LaAgTiO4 (P4/nmm): calculated and measured properties

Lattice constant a: calculated: DFT-HSE06 3.715 Å | experiment: 3.747 Å (diffraction)
Volume: calculated: PET-OMAD-S (machine-learned potential) 13.3 Å³/atom; r²SCAN+rVV10 13.18 Å³/atom; DFT-r2SCAN 13.35 Å³/atom; N12 13.64 Å³/atom; DFT-PBEsol 13.06 Å³/atom; r²SCAN+U 13.4 Å³/atom; PET-MAD-S 1.6 (machine-learned potential) 13.93 Å³/atom; DFT-HSE06 13.34 Å³/atom; HSEsol 12.94 Å³/atom | experiment: 13.31 Å³/atom (diffraction)
Lattice constant c: calculated: DFT-HSE06 13.15 Å | experiment: 13.275 Å (diffraction)